Computed values

r²SCAN run on tetragonal LaBiOSeS (space group P4/nmm) finished: theoretical E_gap = 0.9 eV; vs measured: band gap 0.5 eV (polycrystal, diffuse reflectance)
HSE06 run on triclinic Pr2B4O8ICl (space group P1) (remark: 4f levels left out) finished: theoretical E_gap = 3.7 eV
HSE06+D3 run on Sb2SiSe5 (space group P-1) finished: theoretical E_gap = 1.6 eV
r²SCAN+U+rVV10 run on CoMoF7 (space group P21/c) finished: theoretical E_gap = 1.5 eV